{"compound": "MoSTe", "space_group": "#160", "system": "-1.5% biaxial strain in the (0001) plane", "method": "DFT (LDA)", "theoretical E_g (direct) [eV]": 1.118}
{"compound": "SnTiO₃", "space_group": "#38", "system": "on the lattice of GeTiO3", "method": "PBE0", "theoretical E_g (direct) [eV]": 3.514}
{"compound": "Cs₂MgS₂O₆", "space_group": "#166", "method": "HSE06@PBE", "theoretical E_g (direct) [eV]": 6.320}
{"compound": "ordered Ge₀.₇₅Si₀.₂₅", "space_group": "#156", "method": "hybrid DFT (HSE06)", "theoretical E_g (direct) [eV]": 0.865}
{"compound": "MgCdTe2", "space_group": "P-4m2", "system": "+1.2% uniaxial strain along [001]", "method": "PBE0@PBE", "theoretical E_g (direct) [eV]": 2.922}
{"compound": "SiAsCl", "space_group": "#46", "method": "PBE+D3(BJ)", "theoretical E_g (direct) [eV]": 1.144}
{"compound": "cubic Na₃SbSe₄", "system": "-1% biaxial strain in the (001) plane", "method": "HSE03", "theoretical E_g (direct) [eV]": 1.572}
{"compound": "In2Ga6Se5S3", "space_group": "P3m1", "method": "r2SCAN+D3(BJ)", "theoretical E_g (direct) [eV]": 1.132}
{"compound": "GaAlAsSb", "space_group": "P3m1", "method": "GW (G0W0@PBE)", "theoretical E_g (direct) [eV]": 0.776}
{"compound": "MnSbSe2I", "space_group": "C2/m", "system": "spins alternating (001) planes", "method": "mBJ", "theoretical E_g (direct) [eV]": 1.128}
{"compound": "YAlO₃", "space_group": "#140", "method": "mBJ", "theoretical E_g (direct) [eV]": 4.968}
{"compound": "HfW2S3Se3", "system": "sheet, +1.5% biaxial strain in its plane", "method": "HSE06@PBE", "theoretical E_g (direct) [eV]": 0.922}
{"compound": "AlGa3N4", "space_group": "P3m1", "experiment": "AlGa3N4 (alloy, P63mc): band gap 3.95 eV (film, 106 nm, 300 K, spectroscopic ellipsometry)", "method": "GW (G0W0@PBE)", "theoretical E_g (direct) [eV]": 3.610}
{"compound": "ordered GaTe₀.₅Se₀.₅", "space_group": "#164", "system": "+1.2% biaxial strain in the (0001) plane", "experiment": "GaTe0.5Se0.5 (alloy, monoclinic, C2/m): band gap 1.8 eV (nanostructure, photoluminescence)", "method": "PBE+D3(BJ)", "remark": "doubtful: the gap is so narrow that the bands may be crossed or inverted", "theoretical E_g (direct) [eV]": 0.059}
{"compound": "ordered W₀.₂₅Mo₀.₇₅O₃", "space_group": "#6", "system": "+1.5% biaxial strain in the (001) plane", "method": "PBE0", "theoretical E_g (direct) [eV]": 4.561}
{"compound": "Zn₄SSe₂Te", "space_group": "#156", "system": "+1.6% biaxial strain in the (0001) plane", "method": "HSE06@PBE", "theoretical E_g (direct) [eV]": 1.240}
{"compound": "ilmenite NaBiO₃", "space_group": "#148", "method": "HSE06@PBE", "theoretical E_g (direct) [eV]": 2.706}
{"compound": "NaSr₂SiI", "space_group": "#99", "method": "hybrid DFT (HSE06)", "theoretical E_g (direct) [eV]": 0.303}
{"compound": "Si₂GeO₆", "space_group": "#5", "system": "+0.8% biaxial strain in the (010) plane", "method": "HSE06@PBE", "theoretical E_g (direct) [eV]": 6.618}
{"compound": "Hf2SSe3", "system": "sheet", "method": "hybrid DFT (HSE06)", "theoretical E_g (direct) [eV]": 1.531}
{"compound": "ordered Mg₀.₂₅Zn₀.₇₅O", "space_group": "#156", "system": "+2.4% biaxial strain in the (0001) plane", "experiment": "Mg0.25Zn0.75O (alloy, wurtzite, P63mc): band gap 3.8 eV (film, 300 K, optical absorption)", "method": "r2SCAN+D3(BJ)-ATM", "theoretical E_g (direct) [eV]": 1.705}
{"compound": "Al₂O₃", "space_group": "#160", "system": "+0.8% uniaxial strain along [0001]", "experiment": "unstrained Al2O3 (α, R-3c): band gap 8.8 eV (300 K)", "method": "HSE06@PBE", "theoretical E_g (direct) [eV]": 5.735}
{"compound": "AlGa₂N₃", "space_group": "#164", "system": "on the lattice of AlSc2N3", "experiment": "AlGa2N3 (alloy, P63mc): band gap 4.09 eV (film, photoluminescence peak)", "method": "GW (G0W0@PBEsol)", "theoretical E_g (direct) [eV]": 2.351}
{"compound": "ordered In₀.₂₅Al₀.₇₅N", "space_group": "#156", "method": "GW (G0W0@PBE)", "theoretical E_g (direct) [eV]": 2.403}